{"compound": "Mo3C2Si", "space_group": "P63/mmc", "method": "GGA-PBEsol", "density of states within about 0.4 eV of the Fermi level [states/eV per atom]": 0.669, "shear modulus (Hill average) [GPa]": 123.4, "Young's modulus (Hill average) [GPa]": 320.8, "elastic constant C11 [GPa]": 400.2, "elastic constant C12 [GPa]": 190.1, "elastic constant C13 [GPa]": 206.0}
{"compound": "monoclinic Si8C3Ge5", "space_group": "Cm", "system": "-1.2% biaxial strain in the (001) plane", "method": "GFN1-xTB (tight binding)", "density of states within about 0.4 eV of the Fermi level [states/eV per atom]": 0.202, "energy relative to the unstrained cell [meV/atom]": 3.308, "mean in-plane stress, positive in tension [GPa]": -2.407}
{"compound": "lead selenide (PbSe)", "system": "2D form, +4.8% biaxial strain in its plane", "method": "GGA-PBEsol", "ionization energy [eV]": 4.92}
{"compound": "orthorhombic titanium orthosilicate (TiSiO4)", "space_group": "Cmmm", "method": "RPBE+U", "lowest optical phonon at the zone centre (negative if imaginary) [cm⁻¹]": 174.1}
{"compound": "SbAlNP", "space_group": "P3m1", "method": "LDA+SOC", "density of states within about 0.2 eV of the Fermi level [states/eV per atom]": 0.284}
{"compound": "orthorhombic Ru2GeSi", "space_group": "Pmn2_1", "system": "+1% biaxial strain in the (001) plane", "method": "GGA-PBEsol", "density of states within about 0.2 eV of the Fermi level [states/eV per atom]": 0.697, "energy relative to the unstrained cell [meV/atom]": 2.854, "mean in-plane stress, positive in tension [GPa]": 3.472}
{"compound": "rock-salt indium nitride", "method": "GGA-PBE", "density of states within about 0.2 eV of the Fermi level [states/eV per atom]": 0.014, "shear modulus (Hill average) [GPa]": 95.98, "Young's modulus (Hill average) [GPa]": 240.3, "energy relative to the wurtzite structure [meV/atom]": 221.2, "Poisson's ratio (Hill average)": 0.252, "longitudinal speed of sound in a polycrystal [km/s]": 5.921}
{"compound": "tetragonal Ba2SrPbO", "space_group": "P4/mmm", "system": "+3.6% biaxial strain in the (001) plane", "method": "GGA-PBE", "lowest optical phonon at the zone centre (negative if imaginary) [cm⁻¹]": 31.90}
{"compound": "fcc copper", "method": "GGA-PBEsol", "volume [Å³ per atom]": 11.3, "lab value": "volume 11.60 Å³/atom (diffraction)"}
{"compound": "TaNb5C2N4", "space_group": "C2/m", "method": "r²SCAN", "density of states within about 0.4 eV of the Fermi level [states/eV per atom]": 0.339}
{"compound": "Pb4SSe3", "space_group": "Pmm2", "method": "LDA", "remark": "doubtful: it includes the strain energy of another functional's geometry", "formation energy [eV per atom]": -0.52}
{"compound": "CuPt-ordered Ga2PAs", "space_group": "R3m", "method": "GW (G₀W₀@PBEsol)", "computed smallest direct gap [eV]": 1.786, "lab value": "GaP0.5As0.5 (alloy, F-43m): smallest direct gap 2.04 eV (polycrystal, 1e+17 carriers per cm³, 300 K, electroreflectance)"}
{"compound": "orthorhombic Ni3Ag3Sn2", "space_group": "Pmm2", "system": "+1.6% uniaxial strain along [001]", "method": "MACE-MPA-0 (machine-learned potential)", "volume [Å³ per atom]": 16.2}
{"compound": "tetragonal SrMnIn2", "space_group": "I4/mmm", "method": "MACE-MPA-0 (machine-learned potential)", "remark": "not the ground state", "volume [Å³ per atom]": 26.8}
{"compound": "Hf8C5", "space_group": "R-3m", "system": "+1% biaxial strain in the (0001) plane", "method": "r²SCAN", "volume [Å³ per atom]": 15.4}
{"compound": "HgBe3S2Se2", "space_group": "Pmm2", "system": "-2% biaxial strain in the (010) plane", "method": "r²SCAN", "remark": "doubtful", "hole mass (harmonic mean over directions) [m_e]": 0.670}